Computed values

When CuAu-type IrNb is calculated with rVV10, the lattice parameter along the a axis is 2.902 angstrom and the unit cell dimension c is 3.919 angstrom. Experimentally, it has a = 2.85, c = 3.861 Å (diffraction).
We ran PBE on beta-GaS and found that its lattice parameter along the a axis is 3.630 angstrom and its unit cell dimension c is 17.780 angstrom. In experiments on it, a = 3.587, c = 15.492 Å (hexagonal).
When α-SiZr is calculated with r2SCAN, the lattice parameter along the a axis is 7.014 angstrom and the b is 3.789 angstrom. Experiment gives it a = 6.968, b = 3.778, c = 5.291 Å (diffraction, on the paper's own axes).
We ran r2SCAN0 on LaOs4Sb12 (Im-3) and found that its lattice parameter along the a axis is 9.284 angstrom. In experiments on LaOs4Sb12 (Im-3), a = 9.303 Å (filled skutterudite).
We ran optB88-vdW on rutile TiO2 (P42/mnm) and found that its lattice parameter along the a axis is 4.622 angstrom and its unit cell dimension c is 2.962 angstrom. Measurements on it find a = 4.587, c = 2.954 Å (rutile).
When OsSe2 (Pa-3) is calculated with PBE, the lattice parameter along the a axis is 6.011 angstrom. As measured, it has a = 5.945 Å (pyrite type).
When C2LaNi (Amm2) is calculated with rev-vdW-DF2, the lattice parameter along the a axis is 3.964 angstrom, the b is 4.550 angstrom and the unit cell dimension c is 6.117 angstrom. As measured, C2LaNi (Amm2) has a = 3.956, b = 4.563, c = 6.204 Å (on the paper's own axes).
When tetragonal Si3V5 is calculated with B3LYP, the lattice parameter along the a axis is 9.388 angstrom and the unit cell dimension c is 4.724 angstrom. In the lab, it shows a = 9.431, c = 4.756 Å (tetragonal).
When I4SeTl6 (P4/mnc) is calculated with RPBE (remark: it relaxed far from the starting structure), the lattice parameter along the a axis is 10.304 angstrom and the unit cell dimension c is 10.461 angstrom. In experiments on it, a = 9.18, c = 9.68 Å.
When orthorhombic IrV is calculated with r2SCAN, the lattice parameter along the a axis is 5.747 angstrom, the b is 6.731 angstrom and the unit cell dimension c is 2.811 angstrom. Experiment gives it a = 5.791, b = 6.756, c = 2.796 Å (diffraction, on the paper's own axes).
When aluminate sodalite Al6Ca4O16W (I-43m) is calculated with LDA, the lattice parameter along the a axis is 9.263 angstrom. When Al6Ca4O16W (I-43m) is measured, a = 9.29 Å (diffraction).
We ran PBEsol on CsSnI3 (Pnma) (remark: it relaxed far from the starting structure) and found that its lattice parameter along the a axis is 8.791 angstrom, its b is 12.237 angstrom and its unit cell dimension c is 8.363 angstrom. Experiment gives it a = 10.35, b = 4.763, c = 17.684 Å (300 K, X-ray diffraction, on the paper's own axes).
When LaIr3 (R-3m) is calculated with HSE06+D3, the lattice parameter along the a axis is 5.290 angstrom and the unit cell dimension c is 26.157 angstrom. In experiments on it, a = 5.32, c = 26.34 Å (rhombohedral PuNi3 type, hexagonal setting, diffraction).
When alpha-P4S3 is calculated with B3LYP (remark: it relaxed far from the starting structure), the lattice parameter along the a axis is 18.312 angstrom, the b is 16.946 angstrom and the unit cell dimension c is 24.574 angstrom. As measured, it has a = 10.456, b = 9.548, c = 13.625 Å (diffraction, on the paper's own axes).
When V4O7 (P-1) is calculated with vdW-DF-cx, the lattice parameter along the a axis is 5.491 angstrom, the b is 6.738 angstrom, the unit cell dimension c is 6.987 angstrom, the unit cell angle ∠(b, c) is 64.42 deg, the β angle is 70.67 deg and the γ is 75.18 deg. Experiment gives it a = 5.504 Å (four-circle X-ray diffraction, on the paper's own axes).
When Cs2Hg3I8 (Cm) is calculated with r2SCAN+rVV10, the lattice parameter along the a axis is 7.370 angstrom, the b is 21.858 angstrom, the unit cell dimension c is 7.665 angstrom and the β angle is 110.16 deg.